triclinic RhSi3P2 (P1, No. 1)
functional: r2SCAN meta-GGA
total (electronic + ionic) dielectric constant: 20

Zn4MnSe4S (Imm2)
functional: r2SCAN and PBEsol+U
total (electronic + ionic) dielectric constant: 10

rhombohedral CaSnH12P6O12 (R-3, No. 148)
functional: r2SCAN and r2SCAN+rVV10
total (electronic + ionic) dielectric constant: 5

rhombohedral Sn2Ni2NbSc (R3m, No. 160)
functional: r2SCAN meta-GGA
total (electronic + ionic) dielectric constant: 27

tetragonal HgMgSi2P4 (I-4, No. 82)
functional: r2SCAN meta-GGA
total (electronic + ionic) dielectric constant: 13

CmCl3 (P63/m)
functional: r2SCAN and HSE06
total (electronic + ionic) dielectric constant: 9

hexagonal aluminium monoselenide (P63mc, No. 186)
functional: r2SCAN and r2SCAN+rVV10
total (electronic + ionic) dielectric constant: 8

monoclinic V4Ba3O13 (C2/c, No. 15)
functional: r2SCAN meta-GGA
total (electronic + ionic) dielectric constant: 10
observed: static permittivity 9.6 (polycrystal, microwave dielectric measurement)

y-YPS
functional: r2SCAN meta-GGA
total (electronic + ionic) dielectric constant: 9

monoclinic Ca5SrTe6 (C2/m, No. 12)
functional: r2SCAN and r2SCAN+rVV10
total (electronic + ionic) dielectric constant: 11

orthorhombic GaMnLaO5 (Pbam, No. 55)
functional: r2SCAN+U and HSE06
total (electronic + ionic) dielectric constant: 14

monoclinic In5RbS8 (C2/m, No. 12)
functional: r2SCAN meta-GGA
total (electronic + ionic) dielectric constant: 23

cubic CdMg3S4 (P-43m, No. 215)
functional: r2SCAN meta-GGA
total (electronic + ionic) dielectric constant: 7

6H-rubidium magnesium trifluoride
functional: r2SCAN meta-GGA
total (electronic + ionic) dielectric constant: 6

BaHfV2O8 (P-3m1)
functional: r2SCAN meta-GGA
total (electronic + ionic) dielectric constant: 18

monoclinic SbF4 (P21/c, No. 14)
functional: r2SCAN and r2SCAN+rVV10
total (electronic + ionic) dielectric constant: 15

Ca2CrTaO6 (C2/m)
functional: r2SCAN+U and HSE06
total (electronic + ionic) dielectric constant: 23

trigonal HgGeS (P3m1, No. 156)
functional: r2SCAN and r2SCAN+rVV10
total (electronic + ionic) dielectric constant: 13

YInSe2 (R-3m)
functional: r2SCAN and r2SCAN+rVV10
total (electronic + ionic) dielectric constant: 30

monoclinic Sn2Cd2AsP3 (C2, No. 5)
functional: r2SCAN and r2SCAN+rVV10
total (electronic + ionic) dielectric constant: 14

trigonal Ce2N2Se (P-3m1, No. 164)
functional: r2SCAN meta-GGA
total (electronic + ionic) dielectric constant: 33

hexagonal Al3BC3 (P63/mmc, No. 194)
functional: r2SCAN meta-GGA
total (electronic + ionic) dielectric constant: 15

Y2Mo4O15 (P21/c)
functional: r2SCAN meta-GGA
total (electronic + ionic) dielectric constant: 9

cubic TaAu3Te4 (P-43m, No. 215)
functional: r2SCAN and r2SCAN+rVV10
total (electronic + ionic) dielectric constant: 11

Cs2TcF6 (P-3m1)
functional: r2SCAN and HSE06
total (electronic + ionic) dielectric constant: 6

Gd2W4O15 (P21/c)
functional: r2SCAN and HSE06
total (electronic + ionic) dielectric constant: 8

gillespite II (FeBaSi4O10)
functional: r2SCAN+U and HSE06
total (electronic + ionic) dielectric constant: 8

tetragonal copper monoxide (P42/mmc, No. 131)
functional: PBEsol+U
total (electronic + ionic) dielectric constant: 11
observed: CuO (C2/c): static permittivity 18.1 (298 K, at 2 MHz)

triclinic MnInB2O6 (P-1, No. 2)
functional: r2SCAN+U and HSE06
total (electronic + ionic) dielectric constant: 10

monoclinic SrBa5S6 (C2/m, No. 12)
functional: r2SCAN and r2SCAN+rVV10
total (electronic + ionic) dielectric constant: 12

rhombohedral KBOC (R3m, No. 160)
functional: r2SCAN meta-GGA
total (electronic + ionic) dielectric constant: 5

triclinic RuCaO4 (P-1, No. 2)
functional: r2SCAN and HSE06
total (electronic + ionic) dielectric constant: 14